First-principles data

1. RuIr3Co4 (C2/m), spins parallel: PBEsol calculated band-gap energy 0.0 eV
2. Mn3NiS6 (R-3): PET-OMat-S (machine-learned potential) volume 16 Å3/atom
3. Ni2Cu (Immm): HSE06 calculated band-gap energy 0.0 eV
4. Ta2Pd4Ag3 (C2/m): LDA (remark: doubtful: it includes the strain energy of another functional's geometry) E_form -0.2 eV per atom
5. Zr4NO (I41md): LDA (remark: doubtful: it includes the strain energy of another functional's geometry) E_form -1.8 eV per atom
6. C4H6I2N2Zn (Cmcm): r2SCAN+D3(BJ) volume 17 Å3/atom; vs measured: volume 17.37 Å³/atom (220 K, diffraction)
7. indium aluminum oxide (InAlO2) (Cm): MACE-MPA-0 (machine-learned potential) G_Hill 13.09 GPa, Hill Young's modulus E_H 32.41 GPa, ν_H 0.238, longitudinal wave speed c_L in a polycrystal 3.091 km/s, isotropic aggregate V_S 1.812 km/s, Debye temperature from elastic constants 227.8 K
8. L12 TiPd3 (Pm-3m), biaxially strained by +2.4% in the (111) plane: r2SCAN E(ε) − E(0) 19.05 meV atom⁻¹, ⟨σ_∥⟩ (tension positive) 8.100 GPa
9. Co4Pt5Cu intermetallic (P4/mmm), biaxially strained by +2% in the (001) plane: PBEsol strain perpendicular to the (001) plane -2.411 %
10. Hg4ZnSe4Te (Imm2), biaxially strained by -1% in the (001) plane: GAM volume 32 Å3/atom
11. indium tungsten oxide (In6WO12) (R-3), biaxially strained by +2.4% in the (10-10) plane: HSE06 calculated band-gap energy 3.4 eV
12. Fe3PtNi4 intermetallic (C2/m): PBEsol E_form -0.1 eV per atom
13. Ti4AlC2Te (P-6m2): AM05 (remark: doubtful: it includes the strain energy of another functional's geometry) E_form -0.7 eV per atom
14. Hf3SiO (Cmcm), at 1.5 GPa: r2SCAN lattice parameter a 3.420 Å, cell length b 10.92 Å, unit-cell edge length c 8.336 Å, density 12.36 g/cm³, average nearest-neighbour interatomic distance 2.338 Å, minimum distance from Si to its nearest neighbors 2.646 Å
15. SrCaAu2Al2 intermetallic (P-3m1): OFR2 E_form -0.6 eV per atom
16. magnesium yttrium rhodium silicide (MgYRh2Si2) (P-3m1): r2SCAN elastic constant C33 183.4 GPa, elastic constant C44 63.28 GPa, ν_H 0.272, longitudinal wave speed c_L in a polycrystal 5.842 km/s, isotropic aggregate V_S 3.271 km/s, Debye temperature from elastic constants 423.4 K